BiNa7O6 (C2/m) by r2SCAN meta-GGA -> atomic volume 14 Å³ per atom
Pt3RuSc4 (P4/mmm) by r2SCAN meta-GGA -> atomic volume 17 Å³ per atom
CuIr2Mg6 (P-3m1) by r2SCAN meta-GGA -> atomic volume 16 Å³ per atom
Na5Np3O12 (P-62m) by r2SCAN meta-GGA -> atomic volume 14 Å³ per atom
PdRh4Ti5 (Pmmm) by r2SCAN meta-GGA -> atomic volume 15 Å³ per atom
YPt4Zn (F-43m) by r2SCAN meta-GGA -> atomic volume 18 Å³ per atom
Ac3O8PmRb4 (R-3m) by r2SCAN meta-GGA -> atomic volume 21 Å³ per atom
SrRu4Sn6 (I-42m) by r2SCAN meta-GGA -> atomic volume 22 Å³ per atom
Cu2In2Mg (P-3m1) by r2SCAN meta-GGA -> atomic volume 18 Å³ per atom
Co2MnSc2 (Immm) by r2SCAN meta-GGA -> atomic volume 16 Å³ per atom
BaRe2O8·H2O (P-1) by r2SCAN meta-GGA -> atomic volume 15 Å³ per atom [measured: volume = 15.02 Å³/atom (292 K, diffraction)]
Ca2O6SbSc (P2_1/m) by r2SCAN meta-GGA -> atomic volume 12 Å³ per atom
V3Cr2Ru (P4/mmm) by r2SCAN meta-GGA -> atomic volume 13 Å³ per atom
(ClO2)SbF6 (P2/c) by r2SCAN+rVV10 -> atomic volume 14 Å³ per atom [measured: volume = 14.86 Å³/atom (100 K, diffraction)]
AlCaZn (Pnma) by r2SCAN meta-GGA -> atomic volume 21 Å³ per atom
Fe2Pd6V (C2/m) by r2SCAN meta-GGA -> atomic volume 14 Å³ per atom
O12PuRb2U3 (R-3m) by r2SCAN+U -> atomic volume 20 Å³ per atom
Cs2O5Te2 (Pbca) by r2SCAN meta-GGA -> atomic volume 22 Å³ per atom
Br8CsPaTl2 (P2/m) by r2SCAN+rVV10 -> atomic volume 38 Å³ per atom
Ca3IrAl3Ge2 (P-62m) by r2SCAN meta-GGA -> atomic volume 20 Å³ per atom
BW4Zr9 (P6_3/mmc) by r2SCAN meta-GGA -> atomic volume 20 Å³ per atom
AtCuO6Sr2 (I4/m) by r2SCAN+U -> atomic volume 13 Å³ per atom
K2CoI4 (P21/m) by r2SCAN+U+rVV10 -> atomic volume 40 Å³ per atom
F8Li2Ni3 (C2/m) by r2SCAN+U -> atomic volume 11 Å³ per atom